At the MACE-MPA-0 (machine-learned potential) level, Ti4VCN4 (space group R3m, no. 160) (under uniaxial strain of -0.5% in the [0001] direction) shows an atomic volume of 9 A^3/atom.
At the PBE+U level, cesium manganese tin oxide (CsMnSn3O8) (space group Pc, no. 7) shows a unit-cell parameter a of 10.65 Å, a cell length b of 3.263 Å, a unit-cell edge length c of 14.98 Å and a ∠(a, c) of the conventional cell of 134.6 degrees.
According to GGA-PBEsol, Co3Pt3Al2 (space group Fmmm) has a computed band gap of 0.0 eV.
According to GGA-PBE, BeSO4 (space group F-43m, no. 216) has a heat of formation of -1.8 eV atom⁻¹. Experimentally, BeSO4 (α, I-4) has a formation enthalpy of -287 kcal/mol, or -2.074 eV/atom (298 K).
According to DFT-LDA, hafnium aluminum nitride (Hf2AlN3) (space group Immm, no. 71) (at p = 12 GPa) has a DOS within ~0.2 eV of E_F of 0.218 states/eV per atom.
At the GGA-PBE level, niobium aluminum nitride (NbAlN2) (space group P-3m1, no. 164) (-1.2% biaxial strain parallel to (0001)) shows a DOS within ~0.2 eV of E_F of 0.246 states/eV per atom, a strain energy of 5.581 meV per atom and a mean in-plane stress σ_∥ (positive = tensile) of -7.849 GPa.
According to DFT-LDA, ZnGeN2 (space group R3m) has a bulk modulus B of 177 GPa.
At the HSE06@PBE level, lanthanum aluminum tantalum sulfide (LaAlTa2S8) (space group Cm, no. 8) (-3% biaxial strain parallel to (001)) shows a computed band gap of 1.8 eV.
According to DFT-LDA, iron fluoride (FeF3) (space group Pm-3m, no. 221) has a computed band gap of 0.0 eV.
According to GGA-PBE, hafnium oxide (HfO2) (space group Pbca, no. 61) has a mass density of 8.833 g/cm3, a mean nearest-neighbour (NN) spacing of 2.054 Å, a unit-cell parameter a of 5.553 Å, a cell length b of 9.874 Å, a unit-cell edge length c of 5.773 Å and a mean Hf-site bond distance (CN = 6) of 2.094 Å. In experiments on it, a = 5.06, b = 10.017, c = 5.228 Å (diffraction, on the paper's own axes). In experiments on HfO2 (tetragonal, P42/nmc), the density is 10.01 g/cm³ (high-temperature phase).
At the GGA-PBE level, ordered Mg0.4Cd0.4Hg0.2Se (space group P3m1, no. 156) (+3% biaxial strain parallel to (11-20)) shows a unit-cell parameter a of 4.419 Å, a unit-cell edge length c of 36.29 Å, a mass density of 4.846 g/cm3, a mean nearest-neighbour (NN) spacing of 2.671 Å, a distance from selenium to the closest atom in its first coordination shell of 2.634 Å and a first-shell Se bond distance (max.) of 2.751 Å.
According to GGA-PBE, ordered Cd0.4Zn0.6O (space group R3m, no. 160) (+1.5% biaxial strain parallel to (10-10)) has a unit-cell edge length c of 43.22 Å, a mass density of 5.818 g/cm3, a mean nearest-neighbour (NN) spacing of 2.041 Å, a distance from oxygen to the closest atom in its first coordination shell of 1.978 Å, a first-shell O bond distance (max.) of 2.244 Å and a relative change in the (10-10) interplanar spacing of -1.778 %.
According to DFT-LDA, HfSn2SiO8 (space group Cmm2, no. 35) (-2.25% strain along [010], no Poisson relaxation) has an electron band mass of 0.33 m_0.
According to r2SCAN meta-GGA, tungsten molybdenum carbide (WMo6C7) (space group P-6m2, no. 187) has a DOS within ~0.4 eV of E_F of 0.199 states/eV per atom.
According to GGA-PBEsol, PtCu2 intermetallic (space group P-3m1, no. 164) has an atomic volume of 13 A^3/atom.
According to SCAN, rutile TiO2 (-1.5% biaxial strain parallel to (001)) has a computed band gap of 2.2 eV. Measurements on unstrained TiO2 (rutile, P42/mnm) find a band gap of 3.03 eV.
According to DFT-LDA, barium lead tin fluoride (Ba2PbSnF8) (space group P4mm, no. 99) has a hole conductivity effective mass (directional harmonic mean) of 2.442 m_0.
At the GFN1-xTB (tight binding) level, ordered In0.5Ga1.5O3 (space group R32, no. 155) shows an atomic volume of 11 A^3/atom.
According to GFN1-xTB (tight binding), zinc-blende SiGe (space group F-43m) has a computed smallest valence-to-conduction band gap at the same k-point of 1.858 eV.
According to r2SCAN+rVV10, TaWSe4 (space group P-6m2) (+4.5% biaxial strain in the (0001) plane) has a computed band gap of 0.0 eV.
At the GGA-PBE level, ordered Cd0.5Zn0.5SnO3 (space group R3, no. 146) shows a single-crystal elastic constant C33 of 157.7 GPa, a single-crystal elastic constant C44 of 18.27 GPa and a hole conductivity effective mass (directional harmonic mean) of 2.750 m_0.
At the rev-vdW-DF2 level, AlB2Sb3 (space group Fmm2) shows an atomic volume of 25 A^3/atom.
According to RPBE, 21R-SiC (-1% biaxial strain parallel to (0001)) has an electron band mass of 0.51 m_0. In experiments on unstrained SiC (α, P63mc), the electron mass is 0.6 m_e (averaged effective mass).
According to GGA-PBE, CdZnNI (space group R3m, no. 160) (same cell size and shape as MgZnNI) has a mean nearest-neighbour (NN) spacing of 2.435 Å and a mean Cd-site bond distance (CN = 3) of 2.434 Å.
At the r2SCAN+rVV10 level, PbGe3Se4 (space group Pm, no. 6) (remark: doubtful) shows an electron band mass of 0.50 m_0.
According to r2SCAN meta-GGA, lutetium ruthenium boride (LuRu3B2) (space group P6/mmm, no. 191) (-1.5% biaxial strain parallel to (0001)) has a DOS within ~0.2 eV of E_F of 0.585 states/eV per atom, a strain energy of 9.464 meV per atom and a mean in-plane stress σ_∥ (positive = tensile) of -7.800 GPa.
According to PBE+U, ordered SnZr0.5Ti0.5O3 (space group P4mm, no. 99) has an electron band mass of 0.33 m_0.
According to GGA-PBE, GeSiCSn (space group R3m) (-3% biaxial strain in the (0001) plane) has a DOS within ~0.2 eV of E_F of 0.090 states/eV per atom, a strain energy of 25.23 meV per atom and a mean in-plane stress σ_∥ (positive = tensile) of -7.154 GPa.
At the PET-OMAD-S (machine-learned potential) level, In6BP5As2 (space group I4mm) shows a lowest zone-centre optic mode frequency (negative when imaginary) of -375.5 cm^-1.
According to PET-OMAD-S (machine-learned potential), an ultrathin sheet of ordered Sn0.5Ge0.5Se (+1% in-plane biaxial strain) (remark: without LO-TO splitting) has a top zone-centre optical mode of 217 cm^-1.
At the mBJ level, AuAlS2 (space group P63/mmc) shows a hole conductivity effective mass (directional harmonic mean) of 1.681 m_0.
According to PET-OMat-S (machine-learned potential), galena (PbS) (under uniaxial strain of +1.5% in the [001] direction) has a lowest zone-centre optic mode frequency (negative when imaginary) of -36.53 cm^-1.